First-principles data

compound & space group & system & theory & remark & calculated smallest direct gap [eV] & lab value \\
\hline
Li$_{2}$TaNbO$_{6}$ & R$\bar{3}$ & (11$\bar{2}$0) face, t$_{film}$ = 10.4 Å & HSE06@PBE & doubtful: the cells may differ in a second way, such as a distortion that only some of them made, so their differences needn't come from the stated change & 5.143 & - \\
WMoS$_{2}$Se$_{2}$ & Cm & - & HSE03 & - & 1.746 & WMoS2Se2 (alloy, P63/mmc): optical gap = 1.74 eV (nanostructure, UV-Vis absorbance) \\
SnSi$_{5}$ & P3m1 & - & GLLB-SC & - & 0.751 & - \\
B1 aluminum nitride & - & (001) face, t$_{film}$ = 6.1 Å & revPBE & - & 3.330 & AlN (F-43m): smallest direct gap = 5.93 eV (film, spectroscopic ellipsometry) \\